Compound	Symmetry	Functional	Atomic volume [Å³ per atom]	experimental value
Be1 Cu2 Si1 Te4	I$\bar{4}$, No. 82	r2SCAN	25	-
intermetallic KAu$_3$Pb$_6$	P2$_1$/m, No. 11	r2SCAN	28	-
copper platinum oxide (CuPt$_2$O$_3$)	P2/m, No. 10	r2SCAN	12	-
intermetallic Y$_3$Pd	Pnma, No. 62	r2SCAN	28	-
barium neodymium indium oxide (Ba$_3$NdInO$_6$)	R$\bar{3}$c, No. 167	HSE06	18	-
intermetallic V$_3$Au	P4/nmm, No. 129	r2SCAN	15	V3Au (Pm-3m): volume = 15.57 Å³/atom (diffraction)
Mo1 O7 Po2	P2$_1$/c, No. 14	r2SCAN	15	-
neodymium hafnate	Fd$\bar{3}$m, No. 227	r2SCAN	14	-
calcium palladium carbide (Ca$_3$Pd$_2$C$_{12}$)	R$\bar{3}$m, No. 166	r2SCAN	12	-
O40 Ru12 Sr7	C2/m, No. 12	r2SCAN	14	-
Li3 O6 Sb1 Zn2	C2/m, No. 12	r2SCAN	10	-
strontium aluminum oxide (Sr$_2$Al$_2$O$_5$)	Ima2, No. 46	r2SCAN	12	-
hafnium zirconium tin nitride (Hf$_4$Zr$_2$Sn$_3$N$_4$)	Pmm2, No. 25	r2SCAN	16	-
calcium lutetium hafnium selenide (CaLu$_2$HfSe$_6$)	C2/m, No. 12	r2SCAN	28	-
hafnium gold nitride (Hf$_3$Au$_2$N$_2$)	R$\bar{3}$m, No. 166	r2SCAN	15	-
strontium lanthanum copper selenide (SrLaCuSe$_3$)	Pnma, No. 62	r2SCAN	25	-